Ir4Ga5Al6 in R3; r2SCAN; calculated least direct gap 0.59 eV
Cs2PbSi in I-42d; r2SCAN; calculated least direct gap 1.02 eV
LuAlTeO6 in P312; HSE06; calculated least direct gap 5.71 eV; density 6.81 g/cm³; energy above competing phases -15 meV/atom
AlAsO4 in Cmcm; r2SCAN; calculated least direct gap 3.85 eV
BaMg3GeN4 in Cm; HSE06; calculated least direct gap 2.72 eV
CaTa2O6 in P-31m; HSE06; calculated least direct gap 5.87 eV; calculated band gap with spin-orbit coupling 5.84 eV [experiment: CaTa2O6 (phase not stated): band gap 4.0 eV]
Cu8GeTeS5 in Pmn21; HSE06; calculated least direct gap 1.52 eV
Mn3ScO6 in P-1; HSE06; calculated least direct gap 1.80 eV
CdZnSbAs in Pca21; HSE06; calculated least direct gap 0.86 eV
PbGeTe2 in R3m; HSE06; calculated least direct gap 1.14 eV
Cd3ZnGe2Te4Se2 in R3m; r²SCAN+rVV10; calculated least direct gap 1.20 eV
Cs2O in Pn-3m; HSE06; calculated least direct gap 0.60 eV; calculated band gap with spin-orbit coupling 0.58 eV [experiment: Cs2O (R-3m): smallest direct gap 2.2 eV (powder, 4.2 K, optical absorption), band gap 2.0 eV (n-type)]
3R-CuInO2; r²SCAN+U+rVV10; calculated least direct gap 1.66 eV
ThNF in R-3m; HSE06; calculated least direct gap 3.29 eV [experiment: band gap 3.0 eV (approximate experimental value)]
BeAlCrSe4 in Imma; HSE06; calculated least direct gap 1.79 eV
AgAsS2 in R-3; HSE06; calculated least direct gap 2.33 eV [experiment: AgAsS2 (phase not stated): smallest direct gap 2.14 eV (293 K, photoconductivity spectral maximum)]